Compound; Symmetry; Method; Remark; Result; measured
Sc2ZnS4 thiospinel; -; MS2; -; formation energy from the elements -1.73 eV per atom; -
rhodochrosite (manganese carbonate); R-3c, rhombohedral; HSE06 hybrid DFT; -; bulk modulus B_0 107 GPa; bulk modulus 108 GPa (compression equation of state)
2H-molybdenum diselenide; -; HSEsol; -; "a-axis lattice constant 3.252 Å; lattice parameter c 13.296 Å"; a = 3.292, c = 12.936 Å (X-ray diffraction)
cotunnite-type stannous chloride; -; RPBE; it relaxed far from the starting structure; mean atomic volume 41.6 Å^3/atom; volume 26.49 Å³/atom (diffraction)
manganese(II,III) oxide; I41/amd, tetragonal; DFT (PBE); -; "stiffness matrix element C33 125 GPa; stiffness matrix element C44 41.8 GPa; stiffness matrix element C66 26.1 GPa"; -
GaTi2; P63/mmc, hexagonal; HSE06 hybrid DFT; -; formation energy from the elements -0.46 eV per atom; formation enthalpy -117 kJ/mol (give or take 0.015, by high-temperature direct synthesis calorimetry)
paramelaconite (Cu4O3); -; r2SCAN meta-GGA; -; cohesion energy 4.08 eV per atom; -
alpha-cobalt(II) iodide; -; RPBE; it relaxed far from the starting structure; "a-axis lattice constant 4.120 Å; lattice parameter c 8.473 Å"; a = 3.968, c = 6.663 Å (CdI2 type)